Simulation summary

Experiment gives Na2WO4 (Fd-3m) a refractive index of 1.679 (powder, at 589 nm, grain immersion). At the PBEsol+U level, Na2WO4 (Fd-3m) shows a mean electronic relative permittivity of 2.859, a long-wavelength refractive index (mean over directions) of 1.691 and a birefringence (extraordinary less ordinary index) of 0.000. At the PET-MAD-S 1.6 (machine-learned potential) level, ordered Al0.75In0.25N (P3m1) shows a volume of 11.6 Å³/atom. According to DFT (r2SCAN), the (10-10) LaPtIn surface (P-62m) (6.6 Å film) has a density of states within about 0.2 eV of the Fermi level of 0.777 states/eV per atom. At the DFT (PBE) level, TiSiC2 (R3m) shows a calculated widest gap near the Fermi level of 1.274 eV and a calculated gap between filled and empty levels of 1.274 eV. According to DFT (PBE), the point defect V_Cd^× in ordered Cd0.75Zn0.25S (P-43m) (32-atom cell) (remark: doubtful: the moment doesn't fit the electron count, so bands are partly filled on this k-mesh) has a net spin moment of the cell of 0.886 μB and a largest spin moment on one atom of 0.094 μB. According to DFT (PBE), the (110) L21 Co2ZnGe surface (6.0 Å film) has a calculated band gap of 0.00 eV. At the DFT (PBEsol) level, the (11-20) ordered Cd0.5Zn0.5O surface (P3m1) (8.4 Å film) shows an electron affinity of 5.01 eV. At the DFT (PBEsol) level, the point defect V_O^× (next to 2 Nb) in Pb2TiNbO6 (P4/mmm) (30-atom cell) shows a mean outward shift of the defect site's first shell of neighbours of 0.057 Å and a largest shift of a host atom of 0.182 Å. At the DFT (PBE) level, a neutral Se vacancy (site 4 of 6) in HfSnPtSe6 (P3m1) (36-atom cell, from the pure elements) (remark: doubtful: it includes the strain energy of another functional's geometry) shows a formation energy of 3.53 eV. According to DFT (PBE), the (100) surface of RuNi7Si4 (C2/m) (15.2 Å film) (remark: doubtful: it includes the strain energy of another functional's geometry) has a surface energy of 1.86 J/m2. At the PBE+D3(BJ) level, the point defect V_S^× (site 3 of 3) in PdTa2S3Se3 (Cm) (27-atom cell) shows a density of states within about 0.4 eV of the Fermi level of 0.204 states/eV per atom. According to DFT (LDA), a sheet of NiPS3 (C2/m) (1 layer) (remark: not the ground state) has a work function of 5.29 eV. At the DFT (LDA) level, Zn3S2Se (Cc) shows a shortest distance between two atoms of 2.285 Å. According to DFT (PBEsol), CuZn2InSe4 (Fmm2) has a volume of 23.2 Å³/atom. At the HSE06@PBE level, the (001) NaCl-type NaH surface (16.8 Å film) shows an electron affinity of 0.82 eV. According to DFT (PBEsol), the point defect Ge_Si^× in ordered Ge0.875Si0.125 (Amm2) (32-atom cell, Ge-rich) has a formation energy of 0.03 eV. According to DFT (PBE), the (001) ordered W0.5Mo0.5 surface (Imma) (4.5 Å film) has a surface energy of 2.87 J/m2. At the r2SCAN+D3(BJ) level, Tl6Al2Ga4S3Se9 (Cm) shows an energy of mixing from Tl2Ga2SSe3 and Tl2Al2SSe3 in the P3m1 structure of -4.212 meV/atom. At the DFT (PBE) level, vanadium incorporated on the Ta sublattice in TaMoCo3Ni3 (Amm2) (1 in 4) (remark: doubtful: it includes the strain energy of another functional's geometry) shows a substitution energy of 0.47 eV. According to LAK, the point defect P_As in SrInAl2As (P3m1) (1 in 6) has a density of states within about 0.4 eV of the Fermi level of 0.341 states/eV per atom. At the PBE+D3(BJ) level, TaZrTeS3 (Pm) shows a formation energy of -1.18 eV/atom. At the hybrid DFT (HSE06) level, a sheet of BiSbS2I2 (Pmc21) (2 layers) shows a calculated band gap of 2.27 eV. At the DFT (PBE) level, the (100) ordered Mg0.2Cd0.8Te surface (Imm2) (7.0 Å film) shows an electron affinity of 3.74 eV. According to DFT (PBEsol), SiGe5C6 (P31m) has a formation energy of 0.43 eV/atom.